Calculated properties

| formula | symmetry | experiment | method | result |
|---|---|---|---|---|
| δ-tantalum nitride | - | density = 15.6 g/cm³ (δ, fcc), a = 4.336 Å (δ, NaCl type, 298 K) | LDA | crystallographic density Dx 15.64 g/cc; mean nearest-neighbour (NN) spacing 2.179 angstrom; a 4.359 angstrom; average distance from the Ta site to its 6 nearest neighbors 2.179 angstrom |
| CdPbSSe | Cm | - | PBE | crystallographic density Dx 5.866 g/cc; mean nearest-neighbour (NN) spacing 2.665 angstrom; a 19.20 angstrom; lattice parameter b 4.328 angstrom; lattice parameter c 9.367 angstrom; angle β between the conventional lattice vectors a and c 110.0 degrees |
| Bi2OS2 | P4/nmm | a = 3.961, c = 13.808 Å (powder XRD) | PBE+D3(BJ) | crystallographic density Dx 7.659 g/cc; mean nearest-neighbour (NN) spacing 2.508 angstrom; a 3.950 angstrom; lattice parameter c 13.84 angstrom; mean radius of the first coordination shell around the sulfur site 2.755 angstrom |
| barium strontium hafnium oxide BaSrHf2O6 | P42/mcm | - | PBE | crystallographic density Dx 7.824 g/cc; mean nearest-neighbour (NN) spacing 2.224 angstrom; a 5.866 angstrom; lattice parameter c 8.364 angstrom |
| Hf2Si3C3Sn2 | R3m | - | LDA | crystallographic density Dx 7.553 g/cc; mean nearest-neighbour (NN) spacing 2.162 angstrom; a 3.162 angstrom; lattice parameter c 54.45 angstrom; mean radius of the first coordination shell around the hafnium site 2.978 angstrom |
| vanadium iridium nickel silicide VIr2NiSi4 | P4/mmm | - | PBE | crystallographic density Dx 9.884 g/cc; mean nearest-neighbour (NN) spacing 2.522 angstrom; a 4.111 angstrom; lattice parameter c 6.027 angstrom; average distance from the V site to its 15 nearest neighbors 2.782 angstrom |
| cadmium indium tin oxide CdIn2SnO6 | P-3m1 | - | r²SCAN+D3(BJ) | crystallographic density Dx 6.935 g/cc; mean nearest-neighbour (NN) spacing 2.112 angstrom; a 3.560 angstrom; lattice parameter c 12.15 angstrom; average distance from the In site to its 4 nearest neighbors 2.100 angstrom |
| LaScB6C6 | R3m | - | PBEsol | crystallographic density Dx 4.027 g/cc; mean nearest-neighbour (NN) spacing 1.650 angstrom; a 6.004 angstrom; lattice parameter c 12.71 angstrom; average distance from the Sc site to its 6 nearest neighbors 2.492 angstrom |